Calculated properties

With LDA, we obtain for CoNiGeSi (P21/m, No. 11) a mean density of states in a window of roughly ±0.2 eV centred on E_F of 0.411 states/eV per atom. Calculations on ErHF (F-43m) (at 12 GPa) with PBE yield a magnetization M of 0.67 μB per atom. Calculations on Hf3Si3N8 (R-3m, No. 166) with rev-vdW-DF2 yield a hole eff. mass (directional harmonic avg.) of 0.667 m0. With HSEsol, we obtain for NiPS3 (C2/m) a calculated E_g of 2.74 eV. When it is measured, the band gap is 1.6 eV. Calculations on LiGaC (P63/mmc, No. 194) with PBE yield a hole eff. mass (directional harmonic avg.) of 0.329 m0, a modulus of rigidity (Hill average) of 41.91 GPa, a modulus of elasticity (Hill average) of 105.8 GPa, an elastic constant C11 of 255.3 GPa and an elastic constant C12 of 139.8 GPa. Calculations on Na4FeB2O6 (Pnnm) with PBE+U yield a unit cell dimension a of 8.736 angstrom, a cell length b of 11.45 angstrom and a c-axis length of 3.288 angstrom. With PBEsol, we obtain for LiBGeO4 (I-4, No. 82) (-1.2% biaxial strain in the (001) plane) (remark: without LO-TO splitting) a highest optical phonon frequency at Γ of 925 1/cm. Calculations on ZrTiSi2 (Pmn21, No. 31) (-3% uniaxial strain along [010]) with PBEsol (remark: doubtful: the average over energy may be far from the value at the Fermi level itself, and can even change the other way) yield a mean density of states in a window of roughly ±0.2 eV centred on E_F of 0.285 states/eV per atom. With PBE, we obtain for MgAl (R-3m, No. 166) (-2% uniaxial strain along [1-100]) a calculated E_g of 0.00 eV. Experiment gives unstrained MgAl (phase not stated) a band gap of 0 eV (metallic, no gap). With PBE, we obtain for SnGeC8 (R3m, No. 160) a calculated E_g of 0.00 eV. Calculations on InAlN2 (Pmc21, No. 26) (+0.8% biaxial strain in the (001) plane) with PBE yield an elastic strain energy of 1.587 meV atom⁻¹ and an average in-plane normal stress (+ tensile, − compressive) of 2.503 GPa. Calculations on CoV2RuO6 (R3, No. 146) (+2% biaxial strain in the (0001) plane, other dimensions held) with r2SCAN (remark: doubtful) yield a magnetization M of 0.50 μB per atom. With MACE-MPA-0 (machine-learned potential), we obtain for MgTiO3 (Pm-3m, No. 221) an incompressibility of 172 GPa. As measured, MgTiO3 (R-3) has a bulk modulus of 161 GPa (single crystal, high-pressure single-crystal X-ray diffraction). Calculations on CuAu-ordered GaInP2 (+2.4% biaxial strain in the (001) plane) with PBEsol yield an elastic strain energy of 8.213 meV atom⁻¹ and an average in-plane normal stress (+ tensile, − compressive) of 2.421 GPa. Calculations on an atomically thin sheet of GaN with LDA yield a softest optical mode frequency at q = 0 (negative if unstable) of 313.9 1/cm. With PBEsol, we obtain for NbTaC (R3m, No. 160) a volume of 13.8 Å³/atom. Calculations on Al3B3N4As2 (P3m1, No. 156) (at 4.5 GPa) with r2SCAN+D3(BJ) yield a volume of 11.8 Å³/atom. With WC, we obtain for LiC (Fm-3m) a mean density of states in a window of roughly ±0.2 eV centred on E_F of 0.558 states/eV per atom and a Fermi-surface average of v_F of 5.529 10⁵ m/s. Calculations on VHf7Si8 (Pmmm, No. 47) with PBE (remark: doubtful: it includes the strain energy of another functional's geometry) yield a formation energy from the elements of -0.42 eV atom⁻¹. Calculations on Pb6S5Se (C2/m) with PBEsol yield a volume of 26.2 Å³/atom. Calculations on Cs4HfPbCl12 (R-3m, No. 166) with rSCAN yield a calculated lowest direct bandgap of 2.026 eV. With HSE06, we obtain for LaLuO3 (P3m1) a calculated lowest direct bandgap of 5.935 eV. As measured, LaLuO3 (perovskite, Pnma) has an optical gap of 5.6 eV. Calculations on BaCd4La (F-43m, No. 216) (-1.5% uniaxial strain along [001]) with PBEsol yield a ρ_calc of 7.577 g/cc, an average nearest-neighbour interatomic distance of 3.184 angstrom, a shortest La nearest-neighbour distance of 3.526 angstrom, a largest La–ligand distance in the first coordination shell of 3.725 angstrom and a mean strain normal to the load axis of 0.434 %. Calculations on zincblende SnGe with optB86b-vdW yield a calculated E_g of 0.00 eV. Calculations on Ba2ZrTiO6 (P4/mmm, No. 123) (-1% uniaxial strain along [001]) with PBEsol yield a unit cell dimension a of 4.104 angstrom, a c-axis length of 8.039 angstrom, a ρ_calc of 6.251 g/cc, an average nearest-neighbour interatomic distance of 2.164 angstrom, a shortest O nearest-neighbour distance of 1.916 angstrom and a largest O–ligand distance in the first coordination shell of 2.104 angstrom. Calculations on an atomically thin sheet of MoSe2 (+2% uniaxial strain in its plane, at right angles to a shortest lattice vector) with SCAN yield an elastic strain energy of 4.137 meV atom⁻¹ and an in-plane uniaxial stress (+ tensile, − compressive) of 2.106 N/m. Calculations on Rb3Na2Br5 (I4/mmm, No. 139) (+3% biaxial strain in the (001) plane) with PBE (remark: doubtful) yield a hole eff. mass (directional harmonic avg.) of 1.895 m0. Calculations on NbN (P63mc) with PBE yield a ρ_calc of 6.750 g/cc, an average nearest-neighbour interatomic distance of 1.979 angstrom, a unit cell dimension a of 3.184 angstrom, a c-axis length of 5.991 angstrom and a shortest Nb–X distance (X any atom) of 1.979 angstrom. In experiments on NbN (phase not stated), the density is 8470 kg/m³. With PBE+D3(BJ), we obtain for TaPtSe4 (P2/m) a mean density of states in a window of roughly ±0.2 eV centred on E_F of 0.565 states/eV per atom. With rev-vdW-DF2, we obtain for GeBi2S4 (R-3m) (remark: doubtful) a c-axis length of 44.15 angstrom. With PBE, we obtain for HfTiN (Cmmm, No. 65) (+1.2% uniaxial strain along [001]) a calculated E_g of 0.00 eV. Calculations on TaW6Mo (P2/m, No. 10) with PET-OMAD-S (machine-learned potential) (remark: without LO-TO splitting) yield a highest optical phonon frequency at Γ of 225 1/cm.